Computed values

PBEsol+D3 run on Ba3SiCl2 in Immm, S substitutional on Cl (SCl), 1 in 10 (remark: doubtful: it includes the strain energy of another functional's geometry) finished: substitutional energy = 0.1 eV
r²SCAN+rVV10 run on Si2Se in P21/m finished: cell parameter a = 3.906 Å, cell length b = 3.605 Å, lattice constant c = 9.922 Å, mass density = 3.277 g/cc, average nearest-neighbor distance = 2.316 Å, mean bond length at the Se site for 2-fold coordination = 2.320 Å
HSE06 run on Ru2CuAl3 in Pmma, (100) surface, 10.4 Å film finished: theoretical band gap = 0.0 eV
PBEsol run on Cu3SbS4 in Pmn21, Si substituting for Sb, 1 in 4 finished: density of states N(E) averaged over approximately E_F ± 0.4 eV = 0.316 states/eV per atom
r²SCAN run on SrSbS2I in P21/m, (110)-oriented surface, 12.6 Å film finished: E_vac − E_CBM = 4.0 eV
PBEsol run on inverse Heusler AlCoFe2 finished: density of states N(E) averaged over approximately E_F ± 0.4 eV = 0.838 states/eV per atom, highest spin magnetic moment among all atomic sites = 2.515 μB
evGW0@r²SCAN run on SnGe2Si3N8 in R-3m, As substitutional on N (AsN) (next to 1 Ge and 3 Si), 1 in 16 finished: theoretical width of the largest electronic gap close to E_F = 1.467 eV, theoretical energy gap between occupied and unoccupied states = 1.467 eV
r²SCAN run on Rh2PdAl3 in P4/mmm finished: density of states N(E) averaged over approximately E_F ± 0.4 eV = 0.305 states/eV per atom
OFR2 run on barium silicide (BaSi2) in P6/mmm, Cs substitutional on Ba (CsBa), 1 in 12 (remark: doubtful: it includes the strain energy of another functional's geometry) finished: substitutional energy = 1.9 eV
r²SCAN+rVV10 run on PdCrAs in Pnma finished: cell volume per atom = 15 Å^3/atom
MS1 run on V2Ti2GeSi in P4mm, W substitutional on vanadium (W_V), 1 in 8 (remark: doubtful: it includes the strain energy of another functional's geometry) finished: substitutional energy = 0.5 eV
PBEsol run on Ga4InRhY in P4/mmm, neutral In antisite on the Rh site (InRh), 28-atom cell finished: density of states N(E) averaged over approximately E_F ± 0.4 eV = 0.354 states/eV per atom
PBEsol run on Cu2YCaGe2 in P-3m1, neutral Cu antisite on the Ge site (CuGe), 24-atom cell finished: density of states N(E) averaged over approximately E_F ± 0.4 eV = 0.477 states/eV per atom
PBEsol run on Ni2PdFe2Mn in P4mm finished: cell volume per atom = 12 Å^3/atom
r²SCAN run on Zr2HfN in Immm, neutral Hf vacancy (VHf), 36-atom cell, from the pure elements finished: ΔE_f = 3.9 eV
HSE06 run on Y4GeBiSe2 in P2/m, neutral C at an interstitial site (C_i), 32-atom cell, from the pure elements (remark: doubtful: it includes the strain energy of another functional's geometry) finished: ΔE_f = 2.4 eV
LDA run on Al4Pt2Ti in R-3m, (10-11)-oriented surface, 10.9 Å film finished: work function φ = 4.7 eV
r²SCAN+rVV10 run on Ti5CuAl4 in P4/mmm, neutral Cu-on-Ti antisite (site 2 of 3), 40-atom cell, from the pure elements finished: ΔE_f = 0.8 eV
vdW-DF2 run on WVGeSi3 in Amm2, neutral Ge antisite on the Si site (Ge_Si) (next to 3 Ge, 2 Si, 2 V and 3 W), 36-atom cell, from the pure elements (remark: doubtful: it includes the strain energy of another functional's geometry) finished: ΔE_f = 0.8 eV
r²SCAN+SOC run on Si5C7 in Pmm2, Bi substituting for Si (site 4 of 5), 1 in 20 finished: density of states N(E) averaged over approximately E_F ± 0.4 eV = 0.137 states/eV per atom
DD-r²SCANH run on Sn5S6Se4 in Cm finished: theoretical width of the largest electronic gap close to E_F = 1.763 eV, theoretical energy gap between occupied and unoccupied states = 1.763 eV [measured: SnS1.2Se0.8 (alloy, P-3m1): optical gap = 1.71 eV (300 K, piezoreflectance)]
PBEsol run on In4Rh6NbTi in I4/mmm finished: E_form = -0.5 eV per atom
WC run on CuGe2As3 in Imm2 (remark: doubtful: it includes the strain energy of another functional's geometry) finished: E_form = 0.0 eV per atom
mTASK run on ceria (CeO2) in Fm-3m, (311) surface, 9.8 Å film finished: E_vac − E_CBM = 2.5 eV [measured: CeO2 (Fm-3m): electron affinity = 4 eV (from conduction band minimum versus vacuum)]
PBEsol run on SnPbSe2 in P4/nmm, (100)-oriented surface, 4.4 Å film finished: VBM depth below vacuum = 4.7 eV
r²SCAN run on Rh3ScSi7 in R-3c, Ge substitutional on Si (GeSi) (8-fold site), 1 in 28 finished: cell parameter a = 7.535 Å, lattice constant c = 19.66 Å, avg. dopant–NN distance (8 neighbors) = 2.618 Å, lattice volume change on a per-atom basis = 0.410 %
r²SCAN+D3(BJ) run on Sn3Se4S2 in Cm finished: mean bond length at the S site for 3-fold coordination = 2.600 Å, mean bond length at the Se site for 3-fold coordination = 2.698 Å
r²SCAN+rVV10 run on K2SrCr2O8 in R-3m, neutral Sr-on-K antisite, 26-atom cell (remark: doubtful: the cell's symmetry or starting geometry may have kept it from a lower structure) finished: theoretical width of the largest electronic gap close to E_F = 2.805 eV, theoretical energy gap between occupied and unoccupied states = 0.000 eV
vdW-DF2 run on AuPd3La2P4 in P-4m2 finished: density of states N(E) averaged over approximately E_F ± 0.4 eV = 0.359 states/eV per atom
PBEsol run on A-type Y2O3 in P-3m1, Ta substituting for Y, 1 in 18 finished: net spin magnetic moment per cell = 2 μB, highest spin magnetic moment among all atomic sites = 0.669 μB
r²SCAN+rVV10 run on PtNiNb4 in P4mm finished: density of states N(E) averaged over approximately E_F ± 0.4 eV = 0.827 states/eV per atom, energy of mixing ΔE_mix (reference states: Nb2Pt and Nb2Ni, both in space group P4/nmm) = -8.693 meV atom⁻¹
HSE06 run on MoRu2Co in P-6m2, (11-20) surface, 8.1 Å film (remark: doubtful: it includes the strain energy of another functional's geometry) finished: γ_surf = 2.1 J m⁻²